Calculated properties

Task: estimate the PET-MAD-S 1.6 (machine-learned potential) result for the indium gallium magnesium oxide InGaMgO4 in R3m, #160 (uniaxial strain ∥ [0001]: +0.5%).
Answer: cell volume per atom 11.6 Å³ per atom

Task: estimate the SevenNet-l3i5 (machine-learned potential) result for the barium zirconium hafnium oxide Ba2ZrHfO6 in P4/mmm, #123.
Answer: cell volume per atom 15.1 Å³ per atom

Q: What does LDA give for Cu (copper) (uniaxial strain ∥ [111]: +2.4%)?
A: The cell volume per atom is 11.1 Å³ per atom.
Experiment gives unstrained Cu (Fm-3m) a volume of 11.58 Å³/atom (diffraction).

Task: estimate the PET-OMat-S (machine-learned potential) result for intermetallic NdPtSn in P-62m, #189.
Answer: cell volume per atom 23.3 Å³ per atom

Task: estimate the PBE+D3(BJ) result for intermetallic AgZn5AlSn in R3m, #160.
Answer: cell volume per atom 17.3 Å³ per atom

Q: What does MACE-MPA-0 (machine-learned potential) give for CoTe (cobalt(II) telluride) in P6_3/mmc, #194 ((0001)-plane biaxial strain: +0.75%)?
A: The cell volume per atom is 17.9 Å³ per atom.

Task: estimate the SevenNet-0 (machine-learned potential) result for ZrSn2GeO8 in Cmm2, #35.
Answer: cell volume per atom 12.0 Å³ per atom

Q: What does r²SCAN give for zinc-blende SiGe?
A: The cell volume per atom is 21.4 Å³ per atom.

Q: What does PBE give for the lithium tantalum niobium oxide Li2TaNbO6 in R3, #146 (uniaxial strain ∥ [0001]: +1%)?
A: The cell volume per atom is 11.0 Å³ per atom.

Task: estimate the PBEsol result for orthorhombic tridymite (SiO2) in C2221 (+3% uniaxial strain along [010]).
Answer: cell volume per atom 15.6 Å³ per atom
When unstrained SiO2 (C2221) is measured, the volume is 15.08 Å³/atom (diffraction).

Q: What does SevenNet-0 (machine-learned potential) give for NiCO3 in R-3c?
A: The cell volume per atom is 9.3 Å³ per atom.
Experiment gives it a volume of 9.05 Å³/atom (diffraction).

Task: estimate the PBEsol result for NaMgPO3 in Cmcm.
Answer: cell volume per atom 12.9 Å³ per atom